DFT results

| compound | symmetry | case | experiment | theory | remark | result |
|---|---|---|---|---|---|---|
| ZrSeTe | - | Y_{Zr} center in a sheet, doped with 25% yttrium | - | PBEsol | doubtful | density of states within about 0.4 eV of the Fermi level 0.230 states/eV per atom |
| TaW6Mo | P2/m | - | - | PBE | - | density of states within about 0.4 eV of the Fermi level 0.428 states/eV per atom |
| Co4HfZrSi4 | Cmmm | - | - | WC | - | density of states within about 0.4 eV of the Fermi level 0.568 states/eV per atom |
| Ti2SiGe | Pmmm | neutral V_{Si} center, periodic cell with 32 atoms | - | PBE | - | density of states within about 0.4 eV of the Fermi level 0.740 states/eV per atom |
| 1T-PtSe2 | P-3m1 | with +2.4% equibiaxial strain applied parallel to (0001) | - | GFN1-xTB (tight binding) | doubtful: it relaxed to a cell whose proportions differ from the given one's by over 8% | density of states within about 0.4 eV of the Fermi level 0.431 states/eV per atom |
| Nb4AlC3 MAX phase | - | Ga_{Al} center, doped with 16.7% gallium | - | LAK | - | density of states within about 0.4 eV of the Fermi level 0.301 states/eV per atom |
| CuAl2-type Zr2Ni | - | Au_{Ni} center, site fraction 1/8 | - | PBEsol | - | density of states within about 0.4 eV of the Fermi level 1.206 states/eV per atom |
| SnSTe | P3m1 | - | - | PBE+D3(BJ) | - | density of states within about 0.4 eV of the Fermi level 0.376 states/eV per atom |
| Al | Fm-3m | - | shear modulus = 26.2 GPa (high purity, annealed), Young's modulus = 68 GPa, C11 = 106.75 GPa (single crystal, 298 K), C12 = 61 GPa (single crystal, 300 K), C44 = 28 GPa (fcc, single crystal, 300 K, literature measurements) | PBE | - | density of states within about 0.4 eV of the Fermi level 0.412 states/eV per atom; shear modulus (Hill average) 26.67 GPa; Young's modulus (Hill average) 71.75 GPa; elastic constant C11 105.6 GPa; elastic constant C12 63.26 GPa; elastic constant C44 31.11 GPa |
| HfTi4S5Se5 | P3m1 | As_{S} center (site 3 of 5), doped with 20% arsenic | - | LDA | - | density of states within about 0.4 eV of the Fermi level 0.327 states/eV per atom |
| WAl4 | P1 | - | - | PBEsol | doubtful: it relaxed to a cell whose proportions differ from the given one's by over 8% | density of states within about 0.4 eV of the Fermi level 0.283 states/eV per atom |
| Nb3Ir | Pm-3n | W_{Nb} center, site fraction 1/24 | - | LDA | - | density of states within about 0.4 eV of the Fermi level 0.783 states/eV per atom |